| Crystal | Space group | System | Method | Compression modulus [GPa] | observed |
|---|---|---|---|---|---|
| chalcopyrite lithium thioindate | I4̄2d, #122 | - | DFT (PBEsol) | 39 | - |
| CdMoCs₂F₆ | Fm3̄m, #225 | - | MACE-MPA-0 (machine-learned potential) | 17 | - |
| Mn₂CrSe₃ | C2/m, #12 | - | MACE-MPA-0 (machine-learned potential) | 59 | - |
| CsRbCa2I6 | P4/mmm | on the lattice of CsRbPb2I6 | DFT (PBEsol) | 11 | - |
| AlTlSSe | P4/mmm, #123 | - | PET-OMat-S (machine-learned potential) | 50 | - |
| 4H hexagonal silver | - | - | DFT (PBEsol) | 118 | Ag (Fm-3m): bulk modulus 100 GPa (approximate value) |
| ZrHf₂C₂N | P3̄m1, #164 | - | MACE-MPA-0 (machine-learned potential) | 264 | - |
| In₇P₅As₂ | C2, #5 | C2 order with 48% unlike pairs | GFN1-xTB (tight binding) | 63 | - |
| Ru₃Pd₃GeSi₂ | P6̄, #174 | - | MACE-MPA-0 (machine-learned potential) | 186 | - |
| Ta₂WNbGe₈ | Pmmm, #47 | - | PET-OMAD-S (machine-learned potential) | 156 | - |
| H₂InCrO₄ | Pm, #6 | - | MACE-MPA-0 (machine-learned potential) | 135 | - |
| wurtzite cadmium telluride | P6₃mc, #186 | - | DFT (PBE) | 37 | CdTe (zincblende, F-43m): bulk modulus 42 GPa (powder, high-pressure XRD) |
| potassium tantalate | Pm3̄m, #221 | - | DFT (PBEsol) | 203 | bulk modulus 235 GPa (cubic perovskite, adiabatic) |
| Ti₂N₂O | Cmc2₁, #36 | - | MACE-MPA-0 (machine-learned potential) | 70 | - |
| RhCo | P-3m1 | - | PET-OMat-S (machine-learned potential) | 215 | - |
| SnCs₂GeCl₆ | P4/mmm, #123 | - | PET-MAD-S 1.6 (machine-learned potential) | 26 | - |
| Ca2SiCO6 | R32 | - | DFT (PBE) | 69 | - |
| InCoFe₂ | P4/mmm, #123 | - | DFT (PBE) | 146 | - |
| InBSb2 | R3m | - | MACE-MPA-0 (machine-learned potential) | 39 | - |
| TiNbSi4 | I4/mmm | - | MACE-MPA-0 (machine-learned potential) | 145 | - |
| antiperovskite PbCa₃O | Pm3̄m, #221 | - | CHGNet 0.3.0 (machine-learned potential) | 63 | - |
| ZrTa2Mo3C6 | P2/m | - | PET-MAD-S 1.6 (machine-learned potential) | 268 | - |
| ZrSi₃Ge₄ | Pm, #6 | - | PET-MAD-S 1.6 (machine-learned potential) | 85 | - |
| VWSi | I4mm, #107 | - | PET-OMat-S (machine-learned potential) | 216 | - |